According to PBE, fcc Ir (Fm-3m) has a volume per atom of 15 Å³/atom. When it is measured, the volume is 14.15 Å³/atom (diffraction).
According to PBE, hexagonal Ta2Sn (No. 194) has a volume per atom of 19 Å³/atom.
At the r2SCAN level, Sn2SeTe (R-3m) shows a volume per atom of 30 Å³/atom.
At the PBEsol+D3(BJ)-ATM level, delafossite ScCuO2 (No. 166) shows a volume per atom of 12 Å³/atom. When it is measured, the volume is 12.75 Å³/atom (diffraction).